First-principles data

As measured, unstrained HfO2 (monoclinic, P21/c) has a smallest direct gap of 5.61 eV (powder, 300 K, diffuse reflectance). We ran DFT-PBE on t-HfO2 (under uniaxial strain of +2% in the [001] direction) and found that its computed smallest direct gap is 4.765 eV.
We ran DFT-PBE on K2Pb2PSb (P3m1) and found that its computed smallest direct gap is 0.309 eV.
We ran PW91 on an isolated sheet of WTe2 (in-plane uniaxial ε = +0.8%, ⊥ shortest lattice translation) and found that its computed smallest direct gap is 1.188 eV.
As measured, SrHfO3 (Pnma) has a band gap of 6.1 eV (film, spectroscopic ellipsometry). We ran DFT-HSE06 on cubic SrHfO3 (Pm-3m) and found that its computed smallest direct gap is 5.688 eV.
We ran HSE06@PBE on an isolated sheet of Hf2Zr3S10 (in-plane εxx = εyy = -2.4%) and found that its computed smallest direct gap is 1.926 eV.
We ran PBE+D3(BJ) on SnZnO2 (P4mm) (under 1 GPa pressure) and found that its computed smallest direct gap is 1.635 eV.
When HfZnO3 (R32) (under uniaxial strain of +1.5% in the [0001] direction) is calculated with PBE+U, the computed smallest direct gap is 3.933 eV.
We ran HSE06@PBE on RbLiS2 (P3m1) and found that its computed smallest direct gap is 2.184 eV.
We ran r2SCAN+D3(BJ) on LiSbO2 (P3m1) (remark: doubtful: it relaxed to a cell whose proportions differ from the given one's by over 8%) and found that its computed smallest direct gap is 2.700 eV.
When SnSiO4 (F-43m) is calculated with HSE03, the computed smallest direct gap is 4.540 eV.
When CdMg2ZnO4 (Amm2) (-1.2% biaxial strain in the (001) plane) is calculated with DFT-PBEsol, the computed smallest direct gap is 1.484 eV.
When Na2S (P63/mmc) (under 4 GPa pressure) is calculated with WC, the computed smallest direct gap is 1.954 eV.
As measured, AlAs (zincblende, F-43m) has a smallest direct gap of 3.14 eV (300 K, transmission). We ran HSE06@PBE on wurtzite AlAs and found that its computed smallest direct gap is 2.505 eV.
When CuGaO2 (Pna21) is measured, the optical gap is 1.47 eV (at an unstated temperature, by diffuse reflectance, on a powder). We ran SCAN on 3R-CuGaO2 and found that its computed smallest direct gap is 2.177 eV.
We ran GW (G0W0@PBE) on ScInN2 (P4/mmm) (+1.12% [100]/[001] shear strain) and found that its computed smallest direct gap is 1.458 eV.
In experiments on MgSiN2 (Pna21), the smallest direct gap is 6.35 eV (film, optical transmittance). When chalcopyrite MgSiN2 (I-42d) (under uniaxial strain of +1.6% in the [001] direction) is calculated with vdW-DF-cx, the computed smallest direct gap is 3.702 eV.